Simulation summary

B2 TiCu (#221) / SevenNet-0 (machine-learned potential) / volume: 15 Å³ per atom; vs experimental value: TiCu (P4/mmm): volume 14.08 Å³/atom (diffraction)
Li2Pt7Pd7 (C2), +1% biaxial strain in the (001) plane / DFT (PBEsol) / volume: 15 Å³ per atom
InSbPAs (#25) / PET-OMat-S (machine-learned potential) / volume: 25 Å³ per atom
Cs6O2ICl (#187) / SevenNet-l3i5 (machine-learned potential) / volume: 41 Å³ per atom